Simulation summary

Hf4ZrS9Se (space group P3m1, trigonal), neutral interstitial sulfur, supercell size: 45 atoms; B1WC; calculated largest eigenvalue gap in the neighborhood of the Fermi level: 1.348 eV; calculated energy gap between occupied and unoccupied states: 1.348 eV
Se2S (space group P21); HSE06+D3(BJ); calculated largest eigenvalue gap in the neighborhood of the Fermi level: 2.245 eV; calculated energy gap between occupied and unoccupied states: 2.245 eV
MgCd2STe2 (space group Cm), Se substituting for Te (next to 2 Cd and 2 Mg), 1 in 12; DSH; calculated largest eigenvalue gap in the neighborhood of the Fermi level: 2.329 eV; calculated energy gap between occupied and unoccupied states: 2.329 eV
Ra2LuSbO6 (space group Fm-3m, cubic), substitutional barium on the radium site, site fraction 1/8; DFT (r2SCAN); calculated largest eigenvalue gap in the neighborhood of the Fermi level: 4.052 eV; calculated energy gap between occupied and unoccupied states: 4.052 eV
Cs2K2HgSb2 (cesium potassium mercury antimonide) (space group R-3m, rhombohedral); AM05; calculated largest eigenvalue gap in the neighborhood of the Fermi level: 0.905 eV; calculated energy gap between occupied and unoccupied states: 0.905 eV
wurtzite GaP, substitutional lithium on the gallium site, site fraction 1/18; DFT (PBEsol); calculated largest eigenvalue gap in the neighborhood of the Fermi level: 1.287 eV; calculated energy gap between occupied and unoccupied states: 0.000 eV; vs expt.: GaP (P63mc): band gap = 2.19 eV (nanostructure, film, 10 K, photoluminescence excitation)
Tl2PdBr4 (thallium palladium bromide) (space group P4/mmm, tetragonal); DSH (remark: doubtful); calculated largest eigenvalue gap in the neighborhood of the Fermi level: 2.760 eV
MoTe2 (molybdenum telluride) (space group P-6m2, hexagonal), substitutional tantalum on the molybdenum site (site 2 of 3), site fraction 1/12; M11-L; calculated largest eigenvalue gap in the neighborhood of the Fermi level: 0.477 eV; calculated energy gap between occupied and unoccupied states: 0.000 eV; vs expt.: undoped MoTe2 (2H, P63/mmc): band gap = 0.88 eV (300 K, infrared measurement at ambient conditions)
ScAgPtO4 (scandium silver platinum oxide) (space group Imma, orthorhombic), neutral missing silver atom, supercell size: 28 atoms; hybrid DFT (HSE06); calculated largest eigenvalue gap in the neighborhood of the Fermi level: 2.426 eV; calculated energy gap between occupied and unoccupied states: 0.000 eV
SnGe3SeTe3 (space group Cm, monoclinic); HSEsol; calculated largest eigenvalue gap in the neighborhood of the Fermi level: 0.471 eV; calculated energy gap between occupied and unoccupied states: 0.471 eV
fergusonite YNbO4 (space group C2/c, monoclinic), substitutional silicon on the niobium site, site fraction 1/4; DD-r2SCANH; calculated largest eigenvalue gap in the neighborhood of the Fermi level: 4.857 eV; calculated energy gap between occupied and unoccupied states: 0.184 eV; total magnetic moment per cell: 1 Bohr magnetons; largest atomic spin magnetic moment: 0.233 Bohr magnetons; vs expt.: undoped YNbO4 (monoclinic fergusonite, C2/c): band gap = 4.56 eV (powder, 300 K, diffuse reflectance)
orthorhombic perovskite CuSeO3; DFT (r2SCAN); calculated largest eigenvalue gap in the neighborhood of the Fermi level: 2.429 eV; calculated energy gap between occupied and unoccupied states: 1.065 eV; vs expt.: CuSeO3 (phase not stated): band gap = 3.9 eV
Cd2STe (space group Cm, monoclinic); DFT (r2SCAN); calculated largest eigenvalue gap in the neighborhood of the Fermi level: 0.930 eV; calculated energy gap between occupied and unoccupied states: 0.930 eV
PbMn2Br6 (lead manganese bromide), substitutional iodine on the bromine site (next to 3 Mn) in a sheet, site fraction 1/18; DFT (r2SCAN); calculated largest eigenvalue gap in the neighborhood of the Fermi level: 2.886 eV; calculated energy gap between occupied and unoccupied states: 2.886 eV
MoO2Cl2 (space group Cc, monoclinic); hybrid DFT (HSE06); calculated largest eigenvalue gap in the neighborhood of the Fermi level: 3.097 eV; calculated energy gap between occupied and unoccupied states: 3.097 eV
BaTa2As2O11 (space group R-3m, rhombohedral), substitutional niobium on the tantalum site, doped with 12.5% niobium; DFT (LDA); calculated largest eigenvalue gap in the neighborhood of the Fermi level: 2.598 eV; calculated energy gap between occupied and unoccupied states: 2.598 eV
LiCaGaF6 (lithium calcium gallium fluoride) (space group P312, trigonal), neutral interstitial fluorine, supercell size: 27 atoms; HISS (remark: doubtful); calculated largest eigenvalue gap in the neighborhood of the Fermi level: 5.170 eV
RbScGeBr6 (space group P312, trigonal), substitutional indium on the scandium site, site fraction 1/6; DD-RSH-CAM; calculated largest eigenvalue gap in the neighborhood of the Fermi level: 4.561 eV; calculated energy gap between occupied and unoccupied states: 4.561 eV
Sb2S3, nanosheet; DFT (r2SCAN); calculated largest eigenvalue gap in the neighborhood of the Fermi level: 1.420 eV; calculated energy gap between occupied and unoccupied states: 1.420 eV
Cd3Se2Te (space group Fdd2, orthorhombic), substitutional phosphorus on the selenium site (site 2 of 3), site fraction 1/8; hybrid DFT (HSE06); calculated largest eigenvalue gap in the neighborhood of the Fermi level: 1.245 eV; calculated energy gap between occupied and unoccupied states: 0.000 eV
2H-ScCuO2 (space group P63/mmc); HSEsol; calculated largest eigenvalue gap in the neighborhood of the Fermi level: 3.634 eV; calculated energy gap between occupied and unoccupied states: 3.634 eV; vs expt.: ScCuO2 (phase not stated): optical gap = 3.3 eV
Cd2HgZn5S8 (space group P1), neutral Zn vacancy (site 4 of 5), 32-atom cell; DFT (LDA); calculated largest eigenvalue gap in the neighborhood of the Fermi level: 1.479 eV; calculated energy gap between occupied and unoccupied states: 0.000 eV
Na2GeHfSe4 (space group P2/m); hybrid DFT (HSE06); calculated largest eigenvalue gap in the neighborhood of the Fermi level: 0.909 eV; calculated energy gap between occupied and unoccupied states: 0.909 eV
Al7P6As (space group R3m), neutral As-on-Al antisite (site 4 of 7), 56-atom cell; PBEsol0 (remark: doubtful); calculated largest eigenvalue gap in the neighborhood of the Fermi level: 0.972 eV
cubic perovskite BaSnO3, substitutional scandium on the barium site, doped with 25% scandium; HLE16; calculated largest eigenvalue gap in the neighborhood of the Fermi level: 1.652 eV; calculated energy gap between occupied and unoccupied states: 0.000 eV; vs expt.: undoped BaSnO3 (perovskite, Pm-3m): band gap = 3.1 eV
KNaTiF6 (potassium sodium titanium fluoride) (space group P312, trigonal), neutral xenon interstitial defect, supercell size: 27 atoms; GW (G0W0@r2SCAN); calculated largest eigenvalue gap in the neighborhood of the Fermi level: 8.714 eV; calculated energy gap between occupied and unoccupied states: 8.714 eV
InGa2AlAs4 (space group I-42m), Pb substituting for Ga, 1 in 10; DFT (r2SCAN); calculated largest eigenvalue gap in the neighborhood of the Fermi level: 0.618 eV; calculated energy gap between occupied and unoccupied states: 0.000 eV
Cs2SnSb2 (space group C2/c), Se substituting for Sb, 1 in 12; r2SCAN0; calculated largest eigenvalue gap in the neighborhood of the Fermi level: 1.415 eV; calculated energy gap between occupied and unoccupied states: 1.415 eV; total magnetic moment per cell: 1 Bohr magnetons; largest atomic spin magnetic moment: 0.154 Bohr magnetons
Mg2HgZn2Te5 (space group Imm2), neutral Zn-on-Mg antisite, 30-atom cell; GW (G0W0@r2SCAN); calculated largest eigenvalue gap in the neighborhood of the Fermi level: 1.758 eV; calculated energy gap between occupied and unoccupied states: 1.758 eV
K2NaLiTe2 (potassium sodium lithium telluride) (space group P-4m2, tetragonal); DD-r2SCANH; calculated largest eigenvalue gap in the neighborhood of the Fermi level: 4.051 eV; calculated energy gap between occupied and unoccupied states: 4.051 eV
KCuHfS3 (potassium copper hafnium sulfide) (space group Cmcm, orthorhombic); SOGGA; calculated largest eigenvalue gap in the neighborhood of the Fermi level: 0.682 eV; calculated energy gap between occupied and unoccupied states: 0.682 eV; vs expt.: band gap = 1.7 eV (powder, diffuse reflectance)
LiNbO3-type ZnGeO3 (space group R3c); r2SCAN+D3(BJ); calculated largest eigenvalue gap in the neighborhood of the Fermi level: 2.554 eV; calculated energy gap between occupied and unoccupied states: 2.554 eV